compound & space group & case & experiment & method & remark & result \\
\hline
BaO3 & Aea2 & - & - & HSE06 hybrid DFT & - & lattice constant b 7.060 Å; lattice constant c 6.379 Å; density 4.534 g/cm³; mean distance to the nearest neighbour 1.746 Å; mean distance from O to its nearest neighbour 1.434 Å \\
intermetallic Hf$_{2}$ZrFe & Cmc2$_{1}$, no. 36 & - & - & r2SCAN meta-GGA & doubtful & lattice constant b 10.82 Å \\
Sn$_{4}$As$_{3}$S & Cmmm, no. 65 & lead-for-tin substitution (next to 5 As and 1 S), 1/16 substitution & - & r2SCAN meta-GGA & doubtful: the cells may differ in a second way, such as a distortion that only some of them made, so their differences needn't come from the stated change & lattice constant b 11.71 Å; change in volume per atom 1.394 % \\
intermetallic BaNiGa$_{2}$ & P2$_{1}$/m, no. 11 & - & - & r2SCAN meta-GGA & - & lattice constant b 7.092 Å; lattice constant c 6.382 Å; density 6.355 g/cm³; mean distance to the nearest neighbour 2.644 Å; mean distance from Ni to its 6 nearest neighbours 2.472 Å \\
Ta2W4Ga5B3 & C2 & - & - & r2SCAN meta-GGA & doubtful & lattice constant b 15.47 Å \\
SnPbSTe & C2/m, no. 12 & - & - & r2SCAN meta-GGA & - & lattice constant b 4.367 Å; lattice constant c 14.44 Å; mean distance from Te to its 6 nearest neighbours 3.194 Å \\
gamma-TeO2 & P212121 & - & b = 4.881 Å (single crystal, 296 K, single-crystal X-ray diffraction, on the paper's own axes) & HSE06 hybrid DFT & doubtful: two programs disagree under PBEsol & lattice constant b 4.910 Å \\
calcium metavanadate (CaV$_{2}$O$_{6}$) & C2/m, no. 12 & tantalum-for-vanadium substitution, 1/6 substitution & - & r2SCAN meta-GGA & - & lattice constant b 3.669 Å; lattice constant c 7.205 Å; mean distance from the doped site to its 5 nearest neighbours 1.931 Å \\
intermetallic YbAgIn$_{2}$ & Cmcm, no. 63 & - & - & r2SCAN meta-GGA & doubtful: two programs disagree under PBEsol & lattice constant b 10.86 Å; lattice constant c 7.460 Å \\
AcNa$_{2}$SbTe$_{4}$ & P2/m, no. 10 & phosphorus-for-tellurium substitution (next to 2 Ac, 3 Na and 1 Sb), 1/16 substitution & - & r2SCAN meta-GGA & doubtful: the cells may differ in a second way, such as a distortion that only some of them made, so their differences needn't come from the stated change & lattice constant b 4.587 Å; change in volume per atom -0.689 % \\
ordered Hf$_{0.5}$Zr$_{0.5}$STe & C2/m, no. 12 & - & - & r2SCAN+D3(BJ) & - & lattice constant b 3.794 Å; lattice constant c 12.69 Å; density 6.192 g/cm³; mean distance to the nearest neighbour 2.720 Å; mean distance from S to its 3 nearest neighbours 2.594 Å \\
Tl2Pd3Se4 & Fmmm & Mg substituting for Tl, 1 in 8 & - & r2SCAN meta-GGA & doubtful: two programs disagree under PBEsol & lattice constant b 11.19 Å; lattice constant c 12.78 Å \\